DFT results

vdW-DF3-opt1 predicts that the (010) surface plane of monoclinic Sr₃Mg₂Al₄ (#12) (9.6 Å thin film) (remark: doubtful: it includes the strain energy of another functional's geometry) has a specific surface energy of 0.81 J/m^2.

PBEsol predicts that the (001) surface plane of orthorhombic Nb₅Ru₆Pt (#71) (19.0 Å thin film) has a computed VBM–CBM gap of 0.00 eV.

TASK gives the (112̄0) surface plane of rhombohedral RbAlSbH (#160) (8.7 Å thin film) an E_vac − E_CBM of 1.71 eV.

MS-B86bl predicts that the neutral point defect Oᵢ in monoclinic Y₆As₅Bi (#12) (36 atoms per supercell) has a N(E) within ~0.4 eV of EF of 0.119 states/eV per atom.

r2SCAN predicts that the point defect Au_Pt (next to 3 Al and 5 Ru) in monoclinic Ru₃Pt₄NiAl₄ (#8) (1 out of 12) has a substitutional energy of 0.92 eV.

r2SCAN+D3(BJ)-ATM gives tetragonal HfZr₂NbN₄ (#123) a ΔHf of -1.78 eV per atom.

HSE12 predicts that the (100) surface of Ag3PSe4 (Pmn21) (11.8 Å film) (remark: doubtful: it includes the strain energy of another functional's geometry) has a specific surface energy of 0.19 J/m^2.

r2SCAN predicts that the (001) surface of Ba2HfO4 (I4/mmm) (6.7 Å film) has an ionization energy of 3.76 eV.

MACE-MPA-0 (machine-learned potential) predicts that orthorhombic FeNi₅ (#65) has a volume of 11.1 Å³ per atom.

HSEsol predicts that the (112̄0) surface plane of rhombohedral Cd₃Hg₂Se₅ (#160) (6.5 Å thin film) has a computed minimum direct band gap of 1.827 eV.

r2SCAN+SOC predicts that the neutral point defect Ga_Mo in tetragonal HfMoGa₆ (#123) (32 atoms per supercell, pure elements as reference) has a formation energy of 1.56 eV.

r2SCAN predicts that hexagonal SnZnSe₂ (#186) (remark: doubtful: it includes the strain energy of another functional's geometry) has a ΔHf of -0.51 eV per atom.

HSE06 predicts that rhombohedral CaIrO₃ (#148) has a total magnetic moment per atom of 0.20 μB/atom. When CaIrO3 (Cmcm) is measured, the saturation moment per atom is 0.008 μB (polycrystal, 5 K, SQUID magnetometry).

PBEsol gives the (010) surface plane of orthorhombic La₂RhSn₄ (#38) (9.2 Å thin film) a computed VBM–CBM gap of 0.00 eV.

PBEsol gives the (112̄0) surface plane of 2H-Au (4.3 Å thin film) (remark: doubtful) a specific surface energy of 1.23 J/m^2. Measurements on Au (Fm-3m) find a mean surface energy of 1.4 J/m² (solid-vapor).

PBEsol gives Nb6GaGe (Pm-3) a volume of 16.7 Å³ per atom.